First-principles data

compound & symmetry & system & functional & result \\
\hline
spinel ZnIn2O4 & Fd-3m & - & the study of doping limits (r2SCAN, against HSE06's band edges) & p-type Fermi-level pinning energy above the valence-band maximum 2.04 eV; n-type dopability limit below the conduction-band minimum (CBM) -0.90 eV \\
KLaTa2O7 & P4122 & - & GGA-PBEsol & formation energy per atom -3.00 eV atom⁻¹ \\
BaPa3N3Te & No. 129 & - & r²SCAN & bulk modulus B0 68 GPa \\
SrMgTe2 & R-3m & - & r²SCAN & V/N 31.7 Å³ per atom \\
La4Si4O13 & No. 2 & start: HSE06 & G0W0 from HSE06 (with r2SCAN's spin-orbit coupling added) & smallest direct quasiparticle gap from G0W0 on top of HSE06, including SOC 7.00 eV; difference between the lowest direct and fundamental band gaps (E_dir − Eg) from G₀W₀ on top of HSE06, including SOC 0.00 eV \\
Y3Pd20Si6 & No. 225 & - & r²SCAN & Wulff-averaged surface energy 1.56 J/m²; flatness of the equilibrium crystal habit 1; elongation of the equilibrium crystal shape 1; sphericity of the equilibrium crystal shape 0.96; formation energy E_f of 5 nm NPs -0.642 eV atom⁻¹ \\
InGa3S5 & R32 & - & r2SCAN+rVV10 & V/N 23.2 Å³ per atom \\
LiSc3O4 & I4/mmm & - & r²SCAN & rigidity modulus 121 GPa; elastic modulus 295 GPa \\
W9Tc11Zn3Si37 & No. 75 & H_{i} defect & r²SCAN & binding energy of a single interstitial H atom -1.55 eV; change in cell volume induced by one extra hydrogen atom 4.3 Å^3; Δμ_tot of the cell upon incorporation of a single H atom 0.00 Bohr magnetons \\
PaV2Si2C(103) surface & No. 139 & - & r²SCAN & vacuum work function 4.04 eV \\
Ni34Zn12N11 & No. 123 & - & r²SCAN & formation energy per atom -0.13 eV atom⁻¹ \\
CaCoPt4AuSn & No. 123 & - & r²SCAN & formation energy per atom -0.45 eV atom⁻¹ \\
CaHfW2N6 & No. 15 & - & HSE06 & calculated minimum direct band gap 3.20 eV; calculated band gap in the presence of spin-orbit coupling 2.85 eV; mass density 7.83 g/cm3; signed distance to the hull of all other phases (positive above) 19 meV/atom \\
KFeSi3O8 & No. 2 & - & r2SCANh & site magnetic moment (max.) 3.83 Bohr magnetons; net magnetization 0.00 T; E(lowest non-FM order) − E(FM) -6 meV per magnetic atom \\
Li2Pt8Cu5 & P2/m & - & r²SCAN & bulk modulus B0 192 GPa \\
SnF2·H2O & No. 8 & - & r2SCAN+rVV10 & rigidity modulus 12 GPa; elastic modulus 30 GPa \\
ordered Ga0.5Al0.5Sb & No. 122 & - & the study of doping limits (r2SCAN+rVV10, against HSE06's band edges) & p-type Fermi-level pinning energy above the valence-band maximum -0.65 eV; n-type dopability limit below the conduction-band minimum (CBM) 0.09 eV \\
niobia & No. 12 & compare: structure & PBEsol against the same structure relaxed again & PBEsol energy above the lower-energy polymorph reported for this attempt 26 meV/atom \\
CaGa4Ge2 & No. 5 & spin-restricted & r²SCAN & V/N 20.5 Å³ per atom \\
RuOF2 & No. 65 & - & r²SCAN & rigidity modulus 37 GPa; elastic modulus 94 GPa \\
YGeNbO6 & No. 14 & - & HSE06 & calculated Eg 4.62 eV \\
Rb3GdSc2O6 & No. 193 & - & an estimate of Ce³⁺'s light (PBEsol ΔSCF and a learned potential's force constants, scaled to measurement) & predicted energy of the 5d–4f luminescence of Ce³⁺ 1.87 eV \\
ZrCoSi(101) surface & No. 62 & - & RPBE & RPBE molecular adsorption energy of N2 -0.69 eV \\
Pd3Ga7 & No. 229 & - & r²SCAN & bulk modulus B0 108 GPa \\